Simulation summary

[derived from G0W0@HSE06] MgCdZn₂S₄ (space group I4̄2m, #121): band gap increase from HSE06 to G0W0 = 0.70 eV
[diffusion Monte Carlo on cohesion (with LDA's fixed nodes)] Ca(PF₆)₂ (space group P4̄m2, #115): cohesive energy E_coh from diffusion quantum Monte Carlo = 4.38 eV/atom
[DFT-HSE06] Mn₃PaO₆ (space group P1, #1): volume per atom = 12.4 Å3/atom
[DFT-r2SCAN] K2C2O4 (space group Pbam): net spin moment = 0.00 μB per atom
[DFT-r2SCAN] Gd3YO6 (space group Ia-3): mass per unit volume = 7.01 g/cc, decomposition energy (negative if stable) = -1 meV/atom, energy of cohesion = 7.07 eV/atom
[r2SCAN+U] Cu2FeO2(BO3) (space group P21/c): mass per unit volume = 5.15 g/cc, decomposition energy (negative if stable) = 19 meV/atom
[DFT-r2SCAN] ZrVMo (space group Imma), (031) surface: E_surf = 2.53 J m-2
[DFT-r2SCAN] Ca5Al2Si3O14 (space group C2/c): shear modulus μ = 102 GPa, E = 256 GPa
[r2SCAN+rVV10] CaPbTe2 (space group R-3m): shear modulus μ = 25 GPa, E = 64 GPa
[r2SCAN+rVV10] ScCl₃ (space group C2/m, #12): volume per atom = 25.7 Å3/atom; vs observed: ScCl3 (R-3): volume = 26.11 Å³/atom (293 K, diffraction)
[r2SCAN+U] Co2P5O16 (space group P2/c): mass per unit volume = 3.02 g/cc, decomposition energy (negative if stable) = 58 meV/atom
[r2SCAN+U] NiAsO₃ (space group P1, #1), (111̄) facet (remark: may be polar): E_surf = 0.92 J m-2
[r2SCAN+rVV10] Sr₃Al₂O₆ (space group Pa3̄, #205): mass per unit volume = 4.18 g/cc, decomposition energy (negative if stable) = -10 meV/atom, energy of cohesion = 6.04 eV/atom
[DFT-r2SCAN] Ga₂Zr₅N₃ (space group R3̄m, #166), (011̄5) facet: work function φ = 3.54 eV
[DFT-r2SCAN] NiIrO4 (space group I41md): mass per unit volume = 8.81 g/cc, decomposition energy (negative if stable) = -2 meV/atom, energy of cohesion = 4.82 eV/atom, electronic DOS g(EF) = 0.32 per eV per atom
[r2SCAN+U] Cu5O2(PO4)2 (space group P-1): volume per atom = 11.4 Å3/atom; vs observed: volume = 11.35 Å³/atom (diffraction)
[r2SCAN+rVV10] K₆MgTe₄ (space group P6₃mc, #186): heat of formation = -1.24 eV/atom
[DFT-r2SCAN] Zr₃GaO (space group Cmcm, #63), (132) facet: work function φ = 3.59 eV
[DFT-r2SCAN] LaPd2Sb2 (space group P4/nmm), (112) surface: work function φ = 4.12 eV
[r2SCAN+U] Sr₄Mn₃O₁₀ (space group Cmce, #64): volume per atom = 12.6 Å3/atom; vs observed: volume = 12.58 Å³/atom (293 K, diffraction)
[DFT-r2SCAN] WMo (space group Fd3̄m, #227): computed band gap = 0.00 eV
[DFT-r2SCAN] Fe3ZnB2 (space group C2/m): heat of formation = -0.17 eV/atom
[DFT-r2SCAN] HfFe₃Co₈Ga₄ (space group R3̄m, #166): maximum on-site magnetic moment = 2.98 Bohr magnetons, μ_0M_s = 1.01 T, abs(P(EF)) = 28 %, E(lowest non-FM order) − E(FM) = 12 meV per magnetic atom
[DFT-r2SCAN] MoCoSi (space group Pnma, #62), (112) facet: E_surf = 2.43 J m-2